Task: estimate the r2SCAN-L result for B33 NiHf in Cmcm.
Answer: DOS within ~0.2 eV of EF 0.630 states/eV per atom and Fermi velocity averaged over the Fermi surface 3.332 10⁵ m/s

Q: What does DFT (r2SCAN) give for Ir2Cu5 in C2/m?
A: The DOS within ~0.2 eV of EF is 0.834 states/eV per atom.

Q: What does WC give for La₂TeS in P6₃/mmc?
A: The DOS within ~0.2 eV of EF is 0.384 states/eV per atom.

Task: estimate the DFT (PBEsol) result for C54 TiSi2 in Fddd (-1.6% biaxial strain in the (100) plane).
Answer: DOS within ~0.2 eV of EF 0.350 states/eV per atom, Drude plasma energy ħω_p averaged over directions 5.177 eV, ρ0λ averaged over transport directions 12.24 10⁻¹⁶ Ω m², strain energy per atom 8.972 meV per atom and average in-plane stress (tensile positive) -6.760 GPa
Measurements on unstrained TiSi2 (Fddd) find a plasma energy of 4.2 eV (Drude fit to optical constants).

Task: estimate the DFT-LDA result for Mg2Ag6B in Fm-3m.
Answer: DOS within ~0.2 eV of EF 0.245 states/eV per atom

Task: estimate the DFT (PBEsol) result for MoTiTa₂P₄ in Pmm2.
Answer: DOS within ~0.2 eV of EF 0.222 states/eV per atom, GH 125.7 GPa, E_VRH 312.0 GPa, Poisson's ratio (Hill) 0.241, vL (polycrystal) 6.492 km s⁻¹ and shear sound speed (polycrystalline) 3.794 km s⁻¹

Q: What does vdW-DF-cx give for SrPd5 in P6/mmm?
A: The DOS within ~0.2 eV of EF is 0.906 states/eV per atom.

Task: estimate the rSCAN result for Mn₂C in I4/mcm (cell parameters taken from Mn₂B).
Answer: DOS within ~0.2 eV of EF 0.817 states/eV per atom, spin polarisation of the electronic states near the Fermi level 44.15 % and maximum local spin moment 2.050 μB

Q: What does hybrid DFT (HSE06) give for HgHf₅ in P4/mmm?
A: The DOS within ~0.2 eV of EF is 0.853 states/eV per atom, the GH is 59.15 GPa, the E_VRH is 150.8 GPa, the c11 is 201.8 GPa, the c12 is 32.21 GPa and the c13 is 96.30 GPa.

Q: What does DFT (r2SCAN) give for RhZr in Cmcm?
A: The DOS within ~0.2 eV of EF is 0.701 states/eV per atom, the Fermi velocity averaged over the Fermi surface is 4.050 10⁵ m/s, the Drude plasma energy ħω_p averaged over directions is 4.444 eV and the ρ0λ averaged over transport directions is 11.80 10⁻¹⁶ Ω m².

Q: What does AM05 give for NiRh₄ in I4/m?
A: The DOS within ~0.2 eV of EF is 1.531 states/eV per atom.

Task: estimate the hybrid DFT (HSE06) result for Al₃IrCo₂ in P4/mmm.
Answer: DOS within ~0.2 eV of EF 0.213 states/eV per atom, spin polarisation of the electronic states near the Fermi level 17.23 %, GH 120.0 GPa, E_VRH 294.9 GPa, c11 345.9 GPa and c12 120.0 GPa